Computed values

TiMo$_{5}$NiPt (Pmm2), in the TiTa$_{5}$NiPt lattice; BEEF-vdW; N(E) within ~0.2 eV of E$_{F}$ 1.283 states/eV per atom
TiPt$_{2}$S$_{5}$Se (P3m1); rev-vdW-DF2; N(E) within ~0.2 eV of E$_{F}$ 0.150 states/eV per atom
Co (Pm$\bar{3}$n); LDA; N(E) within ~0.2 eV of E$_{F}$ 1.191 states/eV per atom; spin polarisation in the vicinity of the Fermi level -72.57 %; largest atomic spin magnetic moment 1.660 Bohr magnetons [experimental value: Co (phase not stated): ordered moment = 1.71 μB (for Co, net of 3d and 4s parts, neutron diffraction)]
La3In4Ge2 (C2/m), -3% biaxial strain in the (001) plane; r²SCAN; N(E) within ~0.2 eV of E$_{F}$ 0.349 states/eV per atom; strain energy per atom 27.55 meV per atom; mean in-plane stress σ$_{∥}$ (positive = tensile) -5.664 GPa
Mn$_{3}$Au$_{5}$ (Cmmm), at 6 GPa; GGA-PBEsol; N(E) within ~0.2 eV of E$_{F}$ 0.481 states/eV per atom; spin polarisation in the vicinity of the Fermi level -29.58 %; largest atomic spin magnetic moment 3.918 Bohr magnetons
Sc$_{2}$MnCo$_{3}$ (P$\bar{3}$m1); r²SCAN; N(E) within ~0.2 eV of E$_{F}$ 0.476 states/eV per atom; spin polarisation in the vicinity of the Fermi level -0.74 %; largest atomic spin magnetic moment 3.394 Bohr magnetons
AgTeS$_{2}$ (Pmn2$_{1}$), (010) biaxial strain, ε = +1%; r²SCAN (remark: doubtful: the average over energy may be far from the value at the Fermi level itself, and can even change the other way); N(E) within ~0.2 eV of E$_{F}$ 0.174 states/eV per atom
MoNi$_{3}$Ag$_{4}$ (R3m), in the CoNi$_{3}$Ag$_{4}$ lattice; N12; N(E) within ~0.2 eV of E$_{F}$ 0.902 states/eV per atom; spin polarisation in the vicinity of the Fermi level -27.73 %; largest atomic spin magnetic moment 0.416 Bohr magnetons
ReSSe (P3m1); rev-vdW-DF2; N(E) within ~0.2 eV of E$_{F}$ 0.887 states/eV per atom; shear modulus (VRH average) 18.89 GPa; Young's modulus (Voigt–Reuss–Hill average) 49.09 GPa; stiffness matrix element C11 78.91 GPa; stiffness matrix element C12 10.17 GPa; stiffness matrix element C13 32.97 GPa
VRuFeIn (F$\bar{4}$3m), in the TaRuFeIn lattice; LAK (remark: doubtful: the cells may be in different spin or electronic states, so their differences needn't come from the stated change); N(E) within ~0.2 eV of E$_{F}$ 0.912 states/eV per atom
1T''-NbTe$_{2}$, (010) biaxial strain, ε = +4.5%; rSCAN; N(E) within ~0.2 eV of E$_{F}$ 0.439 states/eV per atom
LaNiRuGe2 (P4/nmm); GGA-PBEsol; N(E) within ~0.2 eV of E$_{F}$ 0.562 states/eV per atom
LaMnGe (P4/nmm), -2% uniaxial strain along [001]; HSE; N(E) within ~0.2 eV of E$_{F}$ 0.351 states/eV per atom; spin polarisation in the vicinity of the Fermi level -41.74 %; largest atomic spin magnetic moment 3.958 Bohr magnetons [experimental value: unstrained LaMnGe (P4/nmm): ordered moment = 3.58 μB (for Mn, 2 K, neutron powder diffraction)]
La$_{4}$Al$_{2}$O (I4/mmm); HSE; N(E) within ~0.2 eV of E$_{F}$ 0.512 states/eV per atom; shear modulus (VRH average) 26.28 GPa; Young's modulus (Voigt–Reuss–Hill average) 68.12 GPa; stiffness matrix element C11 116.5 GPa; stiffness matrix element C12 38.06 GPa; stiffness matrix element C13 33.57 GPa
HfZrAsP (P-6m2); WC; N(E) within ~0.2 eV of E$_{F}$ 0.257 states/eV per atom
Pd$_{2}$Sn$_{3}$ (P$\bar{3}$m1); BEEF-vdW; N(E) within ~0.2 eV of E$_{F}$ 0.458 states/eV per atom
Ta4TiCrFe2 (P4/mmm); LDA; N(E) within ~0.2 eV of E$_{F}$ 0.629 states/eV per atom; spin polarisation in the vicinity of the Fermi level 6.41 %; largest atomic spin magnetic moment 0.302 Bohr magnetons; M$_{orb}$ for the most magnetic atomic species 0.014 Bohr magnetons
Mg$_{2}$Au$_{3}$Ag$_{4}$ (C2/m), at 10 GPa; GGA-PBEsol; N(E) within ~0.2 eV of E$_{F}$ 0.227 states/eV per atom
ScTiP2 (R-3m); PBEsol+SOC; N(E) within ~0.2 eV of E$_{F}$ 0.504 states/eV per atom; Fermi-surface average of v$_{F}$ 4.390 10⁵ m/s
FeMn (Pm$\bar{3}$m); revTPSS; N(E) within ~0.2 eV of E$_{F}$ 1.255 states/eV per atom; Fermi-surface average of v$_{F}$ 3.203 10⁵ m/s; spin polarisation in the vicinity of the Fermi level 44.07 %
AuSn (Cmmm); WC; N(E) within ~0.2 eV of E$_{F}$ 0.440 states/eV per atom; Fermi-surface average of v$_{F}$ 11.73 10⁵ m/s; relative energy vs. the P4/mmm polymorph 3.83 meV per atom
B$_{2}$Sb$_{3}$N$_{4}$P (I$\bar{4}$m2); PBEsol+D3(BJ); N(E) within ~0.2 eV of E$_{F}$ 0.244 states/eV per atom
TiNb$_{5}$NiPt (Pmm2), biaxially strained by +1.5% in the (100) plane, cell otherwise fixed; r2SCAN+SOC; N(E) within ~0.2 eV of E$_{F}$ 0.794 states/eV per atom
NbS (P$\bar{6}$m2), (0001) biaxial strain, ε = +1.5%; GGA-PBEsol; N(E) within ~0.2 eV of E$_{F}$ 0.617 states/eV per atom; Fermi-surface average of v$_{F}$ 5.608 10⁵ m/s; strain energy per atom 6.742 meV per atom; mean in-plane stress σ$_{∥}$ (positive = tensile) 4.599 GPa
CaLaAg$_{2}$Pb$_{2}$ (P$\bar{3}$m1), in the CaLaCu$_{2}$Pb$_{2}$ lattice; HSE; N(E) within ~0.2 eV of E$_{F}$ 0.324 states/eV per atom
Cu3AsSe4 (I-42m), +1% biaxial strain in the (110) plane; GGA-PBEsol; N(E) within ~0.2 eV of E$_{F}$ 0.351 states/eV per atom; strain energy per atom 1.102 meV per atom; mean in-plane stress σ$_{∥}$ (positive = tensile) 1.048 GPa
MoCrPt$_{6}$ (P4/mmm), (100) biaxial strain, ε = +3%; LDA; N(E) within ~0.2 eV of E$_{F}$ 0.948 states/eV per atom; spin polarisation in the vicinity of the Fermi level 41.64 %; largest atomic spin magnetic moment 3.037 Bohr magnetons
Cu$_{6}$Se (R$\bar{3}$m); LDA; N(E) within ~0.2 eV of E$_{F}$ 0.238 states/eV per atom
Sr2Pd4As3 (I-4m2); r²SCAN; N(E) within ~0.2 eV of E$_{F}$ 0.401 states/eV per atom
MgLa$_{2}$ (I4/mmm), at 1.5 GPa; GGA-PBEsol; N(E) within ~0.2 eV of E$_{F}$ 1.133 states/eV per atom; Fermi-surface average of v$_{F}$ 3.586 10⁵ m/s
CuAl$_{6}$ (C2/m), at 15 GPa; GGA-PBEsol; N(E) within ~0.2 eV of E$_{F}$ 0.308 states/eV per atom
SnCd2STe2 (Imm2), on the lattice of SnGe2STe2; BLYP; N(E) within ~0.2 eV of E$_{F}$ 0.227 states/eV per atom